DFT results

crystal  space group  system  observed  functional  remark  result
Mn3Ge  I4/mmm  -1% biaxial strain in the (100) plane  unstrained Mn3Ge (D0_22, I4/mmm): ordered moment 3.3 μB (for Mn, 298 K, composition Mn3.4Ge, site I, alternative solution)  EV93  not the ground state  electronic density of states near the Fermi level (within about 0.2 eV) 0.546 states/eV per atom; average Fermi velocity 3.041 10⁵ m/s; spin polarization near the Fermi level -29.48 %; largest single-site spin moment (m$_{max}$) 1.960 μ_B
Cu$_{3}$BiTe$_{4}$  C2/m  -  -  r2SCAN+SOC  doubtful: it includes the strain energy of another functional's geometry  ΔH$_{f}$ 0.01 eV/atom
LaYO$_{3}$ (lanthanum yttrium oxide)  P2/m  -  -  GAM  -  cell volume per atom 15.7 Å3/atom
HgZn$_{3}$S$_{3}$Te  P3m1  -  -  DFT-PBEsol  -  ΔH$_{f}$ -0.51 eV/atom
211 MAX phase Ta$_{2}$AlC  -  -  -  OFR2  -  cell volume per atom 14.2 Å3/atom
wurtzite cadmium(II) oxide  P6$_{3}$mc  under biaxial strain of +3% in the (10$\bar{1}$0) plane  unstrained CdO (Fm-3m): volume 12.94 Å³/atom (diffraction)  vdW-DF3-opt2  -  cell volume per atom 16.8 Å3/atom
Ru  R-3m  -  Ru (hexagonal, P63/mmc): resistivity 7.6 μΩ cm (298 K)  DFT-PBEsol  -  room-temperature resistivity 10.5 μΩ-cm
Ni$_{2}$SnO$_{4}$  Fd$\bar{3}$m  cell parameters taken from Ni$_{2}$GeO$_{4}$  -  SevenNet-l3i5 (machine-learned potential)  -  lowest Γ-point phonon frequency excluding acoustic modes (imaginary reported as negative) 117.4 1/cm